DFT results

## sinoite (Si2N2O), (010) slab, 5.5-Å-thick slab
LDA results
electron affinity: 3.71 eV

## YB6 [No. 221], C substitutional on B, 16.7% C doping
revTPSS results
density of states within about 0.4 eV of the Fermi level: 0.236 states/eV per atom

## ordered Ga0.5Al1.5O3 [No. 146], Hg substitutional on Ga, 1 out of 4
PBE results
net spin moment of the cell: 0.999 μB
largest spin moment on one atom: 0.177 μB

## Ta2O5 [No. 65], (010) slab, 6.5-Å-thick slab
PBE results
remark: doubtful: it includes the strain energy of another functional's geometry
surface energy: 0.63 J/m2

## GeSiN2O [No. 9], (010) slab, 11.3-Å-thick slab
LDA results
electron affinity: 4.24 eV

## BaS, (110) film, ~11 Å thick
HSE06@PBE results
ionization energy: 4.38 eV

## TiNbO4 [No. 119], (100) slab, 7.9-Å-thick slab
SevenNet-0 (machine-learned potential) results
surface energy: 0.62 J/m2

## KCl
PBE results
theoretical widest gap near the Fermi level: 5.304 eV
theoretical gap between filled and empty levels: 5.304 eV
measured: band gap = 8.5 eV

## LiNbS3 [R3c]
PBE results
energy of formation: -0.93 eV/atom

## WNbTe4 [No. 8], I substitutional on Te (site 2 of 4), 1 out of 24
LDA results
remark: doubtful: it includes the strain energy of another functional's geometry
substitution energy: -0.92 eV

## ordered Ga0.2Al0.8As0.6Sb0.4 [No. 160], (11-20) slab, 4.2-Å-thick slab
PBE results
theoretical smallest direct gap: 1.714 eV

## Mg2SnSiN4 [I-4], Al substituting for Sn, 1 in 4
PBEsol results
net spin moment of the cell: 0.923 μB
largest spin moment on one atom: 0.057 μB